Simulation summary

With HLE17, we obtain for ordered In0.5Al0.5P0.5As0.5 [#160] ((0001)-plane biaxial strain: +2%) a calculated band gap E_g of 1.32 eV.

Calculations on SrZn2SnGe [I4mm] with LAK yield a calculated band gap E_g of 0.00 eV.

With AM05, we obtain for Mg3CdO4 [Cmmm] a calculated band gap E_g of 2.24 eV.

With HSE06, we obtain for AgCuMgSnTe4 [I-4] (+2% uniaxial strain along [001], other dimensions held) a calculated band gap E_g of 0.84 eV.

With optB88-vdW, we obtain for Zr4SSe7 [P3m1] a calculated band gap E_g of 0.36 eV.

With rMGGAC, we obtain for HfAuAl [#216] a calculated band gap E_g of 0.69 eV.

As measured, MoP2 (orthorhombic Cmc21) at ambient pressure has a band gap of 0 eV (metallic, no gap). Calculations on molybdenum diphosphide (MoP2) [#12] (under an applied pressure of 9 GPa) with PBEsol yield a calculated band gap E_g of 0.00 eV.

With LDA, we obtain for ZrTi2S3Se3 [#156] a calculated band gap E_g of 0.00 eV.

With r2SCAN50+SOC, we obtain for ordered Hg0.2Zn0.8S0.2Te0.8 [#160] (+1% strain applied along the [1-100] axis) a calculated band gap E_g of 2.68 eV.

Calculations on ordered In0.25Ga0.75P0.75As0.25 [#156] with SCAN+rVV10 yield a calculated band gap E_g of 0.98 eV.

In the lab, BiSeBr (Pnma) shows an optical gap of 1.54 eV (light polarised E perpendicular to c). Calculations on BiSeBr [P63mc] with r2SCAN50 yield a calculated band gap E_g of 3.79 eV.

When ZnS0.5Te0.5 (alloy) is measured, the band gap is 2.36 eV. With AM05, we obtain for ordered ZnS0.5Te0.5 [#5] a calculated band gap E_g of 1.07 eV.

When Ar (solid) at ambient pressure is measured, the band gap is 14.2 eV (ionization to conduction band bottom). Calculations on argon (Ar) [#223] (under an applied pressure of 6 GPa) with LDA yield a calculated band gap E_g of 8.49 eV.

With HSE06, we obtain for TaIrRhZn [#119] (+1.5% [001] uniaxial strain, lateral dimensions fixed) a calculated band gap E_g of 0.00 eV.

With AM05, we obtain for Ta2CuAl [#139] a calculated band gap E_g of 0.00 eV.

With HSE06, we obtain for TmBi2O4Br [#123] ((001)-plane biaxial strain: -0.75%) a calculated band gap E_g of 0.00 eV.

Calculations on TiCu2Al [#225] (+3% strain applied along the [110] axis) with HSE06 yield a calculated band gap E_g of 0.00 eV.

With r2SCAN, we obtain for ordered In1.5Ga1.5N2As [#156] a calculated band gap E_g of 0.00 eV.

Calculations on NbMo5 [#65] with HISS yield a calculated band gap E_g of 0.00 eV.

With HSE03, we obtain for ScPdCu [Cmcm] a calculated band gap E_g of 0.00 eV.

In the lab, Zr2Fe (phase not stated) shows a band gap of 0 eV (a metal, no gap). Calculations on Zr2Fe [#63] with HSE12s (remark: doubtful: it relaxed to a cell whose proportions differ from the given one's by over 8%) yield a calculated band gap E_g of 0.00 eV.

When unstrained CdP2 (phase not stated) is measured, the band gap is 2.02 eV. Calculations on cadmium diphosphide (CdP2) [#33] ((001)-plane biaxial strain: -2.4%) with mBJ yield a calculated band gap E_g of 2.04 eV.

With HSE06, we obtain for B5N2As3 [#160] (remark: doubtful) a calculated band gap E_g of 0.44 eV.

Calculations on ordered Mg0.4Cd0.2Zn0.4Se [#119] with HISS yield a calculated band gap E_g of 3.03 eV.

With HSE06, we obtain for ordered Sc0.5Ga0.5N [#160] (using the ScAlN2 cell parameters) a calculated band gap E_g of 3.60 eV.

Calculations on InPSSe3 [#1] with PBEsol yield a calculated band gap E_g of 1.48 eV.

With rev-vdW-DF2, we obtain for BSe [P-3m1] (on the lattice of BS) (remark: doubtful: two programs disagree under rev-vdW-DF2) a calculated band gap E_g of 1.85 eV.

With HSE06, we obtain for Mg2BeHgZn2Te6 [#5] a calculated band gap E_g of 2.09 eV.

Calculations on Sn2PtS3Se3 [#8] ((001)-plane biaxial strain: -1%) with HSE06 yield a calculated band gap E_g of 1.63 eV.

With LDA, we obtain for Au2B [P63/mmc] (on the lattice of Pt2B) a calculated band gap E_g of 0.00 eV.

Calculations on TaCoGe [P63mc] with r2SCAN yield a calculated band gap E_g of 0.00 eV.

Calculations on HfZrZn [P63/mmc] with HSE06 yield a calculated band gap E_g of 0.00 eV.